According to PET-OMAD-S (machine-learned potential), Cd3Se2Te in P-3m1 (remark: without LO-TO splitting) has a highest-frequency Γ mode without LO–TO splitting of 150 cm-1.
At the PET-OMat-S (machine-learned potential) level, hcp Y in P63/mmc (+1% biaxial strain in the (0001) plane) (remark: without LO-TO splitting) shows a highest-frequency Γ mode without LO–TO splitting of 147 cm-1.
At the DFT (PBEsol) level, B1 PbTe (+0.5% biaxial strain in the (001) plane) (remark: without LO-TO splitting) shows a highest-frequency Γ mode without LO–TO splitting of 45 cm-1. In experiments on unstrained PbTe (rocksalt, Fm-3m), the highest zone-centre phonon is 25.81 cm⁻¹ (single crystal, 100 K, inelastic neutron scattering).
According to DFT (PBEsol), LiI in Fm-3m (remark: without LO-TO splitting) has a highest-frequency Γ mode without LO–TO splitting of 161 cm-1. Measurements on LiI (Fm-3m) find a highest zone-centre phonon of 144 cm⁻¹ (film, far-infrared transmission).
At the r2SCAN meta-GGA level, α-Ti in P63/mmc (-1.6% biaxial strain in the (0001) plane) (remark: without LO-TO splitting) shows a highest-frequency Γ mode without LO–TO splitting of 181 cm-1.
According to DFT (PBEsol), γ-Mg2GeO4 (+2.25% biaxial strain in the (001) plane) (remark: without LO-TO splitting) has a highest-frequency Γ mode without LO–TO splitting of 720 cm-1. Measurements on unstrained Mg2GeO4 (Fd-3m) find a highest zone-centre phonon of 777 cm⁻¹ (powder, Raman).
According to MACE-MPA-0 (machine-learned potential), NbTaN2 in P-3m1 (remark: without LO-TO splitting) has a highest-frequency Γ mode without LO–TO splitting of 496 cm-1.
At the DFT (PBEsol) level, Al2InN3 in P-3m1 (remark: without LO-TO splitting) shows a highest-frequency Γ mode without LO–TO splitting of 701 cm-1.
According to DFT (PBEsol), anatase TiO2 in I41/amd (at 2.5 GPa) (remark: without LO-TO splitting) has a highest-frequency Γ mode without LO–TO splitting of 631 cm-1. As measured, TiO2 (anatase, I41/amd) at ambient pressure has a highest zone-centre phonon of 639 cm⁻¹ (powder, Raman).
At the DFT (PBEsol) level, antiperovskite Ca3NBi in Pm-3m (remark: without LO-TO splitting) shows a highest-frequency Γ mode without LO–TO splitting of 303 cm-1.
According to PET-OMAD-S (machine-learned potential), GeO2 in I41/amd (remark: without LO-TO splitting) has a highest-frequency Γ mode without LO–TO splitting of 790 cm-1. Experimentally, GeO2 (rutile-type, P42/mnm) has a highest zone-centre phonon of 873 cm⁻¹ (300 K, micro-Raman spectroscopy).
At the PET-OMAD-S (machine-learned potential) level, InSe in Fm-3m (on the lattice of InTe) (remark: without LO-TO splitting) shows a highest-frequency Γ mode without LO–TO splitting of 26 cm-1. In experiments on unstrained InSe (γ (3R), R3m), the highest zone-centre phonon is 225 cm⁻¹ (single crystal, A1 nonpolar mode, Raman scattering).
According to DFT (PBEsol), Heusler TiNi2Ga (remark: without LO-TO splitting) has a highest-frequency Γ mode without LO–TO splitting of 256 cm-1.
According to DFT (PBEsol), BaCd2Sb2 in P-3m1 (remark: without LO-TO splitting) has a highest-frequency Γ mode without LO–TO splitting of 139 cm-1.
At the MACE-MPA-0 (machine-learned potential) level, ScGaAl2N4 in P-42m (+2.4% biaxial strain in the (001) plane) (remark: without LO-TO splitting) shows a highest-frequency Γ mode without LO–TO splitting of 678 cm-1.
At the DFT-LDA level, MgHgS2 in P-4m2 (remark: without LO-TO splitting) shows a highest-frequency Γ mode without LO–TO splitting of 359 cm-1.
According to PET-OMAD-S (machine-learned potential), GaBP2 in P-4m2 (remark: without LO-TO splitting) has a highest-frequency Γ mode without LO–TO splitting of 691 cm-1.
At the DFT (PBEsol) level, CdCSe3 in R-3c (remark: without LO-TO splitting) shows a highest-frequency Γ mode without LO–TO splitting of 781 cm-1.
At the DFT (PBEsol) level, fluorite CdF2 in Fm-3m (remark: without LO-TO splitting) shows a highest-frequency Γ mode without LO–TO splitting of 301 cm-1. Experimentally, it has a highest zone-centre phonon of 315 cm⁻¹ (300 K, Raman scattering).
At the PET-OMAD-S (machine-learned potential) level, Ga4P3As in P-4m2 (remark: without LO-TO splitting) shows a highest-frequency Γ mode without LO–TO splitting of 364 cm-1.
According to DFT (PBEsol), SiSe2 in P3221 (remark: without LO-TO splitting) has a highest-frequency Γ mode without LO–TO splitting of 429 cm-1. When SiSe2 (bulk chain structure of edge-sharing tetrahedra, Ibam) is measured, the highest zone-centre phonon is 515 cm⁻¹ (Raman).
According to DFT (PBEsol), CsCl-type LaCd in Pm-3m (at 1 GPa) (remark: without LO-TO splitting) has a highest-frequency Γ mode without LO–TO splitting of 108 cm-1.
At the DFT (PBEsol) level, SiGeO4 in Cmmm (remark: without LO-TO splitting) shows a highest-frequency Γ mode without LO–TO splitting of 872 cm-1.
According to DFT (PBEsol), CoTi2 in Fm-3m (remark: without LO-TO splitting) has a highest-frequency Γ mode without LO–TO splitting of 275 cm-1.
At the DFT (PBEsol) level, MgAl2O4 spinel in Fd-3m (-4.5% biaxial strain in the (001) plane) (remark: without LO-TO splitting) shows a highest-frequency Γ mode without LO–TO splitting of 779 cm-1. Experiment gives unstrained MgAl2O4 (cubic spinel, Fd-3m) a highest zone-centre phonon of 768 cm⁻¹ (single crystal, confocal Raman).
According to PET-OMAD-S (machine-learned potential), rock-salt YS (remark: without LO-TO splitting) has a highest-frequency Γ mode without LO–TO splitting of 295 cm-1.
According to DFT (PBEsol), MoP in P-6m2 (at 4 GPa) (remark: without LO-TO splitting) has a highest-frequency Γ mode without LO–TO splitting of 423 cm-1. As measured, MoP (P-6m2) at ambient pressure has a highest zone-centre phonon of 409 cm⁻¹ (single crystal, Raman at room temperature).
At the PET-OMAD-S (machine-learned potential) level, MgCaO2 in R-3m (remark: without LO-TO splitting) shows a highest-frequency Γ mode without LO–TO splitting of 512 cm-1.
At the DFT (PBEsol) level, rhombohedral BaTiO3 (at 2.5 GPa) (remark: without LO-TO splitting) shows a highest-frequency Γ mode without LO–TO splitting of 509 cm-1. In experiments on BaTiO3 (R3m) at ambient pressure, the highest zone-centre phonon is 522 cm⁻¹ (single crystal, Raman scattering).
According to DFT (PBEsol), Al3NP2 in Imm2 (remark: without LO-TO splitting) has a highest-frequency Γ mode without LO–TO splitting of 655 cm-1.
At the RPBE level, 2H-Si (+2.25% shear strain between [1-100] and [11-20]) (remark: without LO-TO splitting) shows a highest-frequency Γ mode without LO–TO splitting of 496 cm-1. As measured, unstrained Si (4-layer polytype, P63/mmc) has a highest zone-centre phonon of 516 cm⁻¹ (powder, Raman at room temperature).
According to PET-OMAD-S (machine-learned potential), TlBiS2 in R-3m (at 4 GPa) (remark: without LO-TO splitting) has a highest-frequency Γ mode without LO–TO splitting of 248 cm-1.